DFT results

AuCu3-type YIn3 (Pm-3m) | PET-OMat-S (machine-learned potential) | longitudinal wave speed c_L in a polycrystal 3.228 km s⁻¹ | speed of sound (shear waves, polycrystal) 1.590 km s⁻¹ | elastic Debye temperature θ_D 181.1 K
Mo1 Se8 W3 (No. 44), -3% strain applied along the [001] axis | rVV10 | a-axis lattice constant 3.377 Å | unit-cell edge length b 26.48 Å | lattice parameter c 5.634 Å | mass density 8.432 g/cm³ | average nearest-neighbor distance ⟨d_NN⟩ 2.549 Å | shortest center-to-vertex distance in the W coordination polyhedron 2.545 Å
Co2 S2 Tl1 (No. 139) | LDA | mean atomic volume 16.5 Å3/atom; vs measured: volume 18.13 Å³/atom (diffraction)
Al4 N1 P3 (No. 215) | PBEsol | calculated band gap 0.46 eV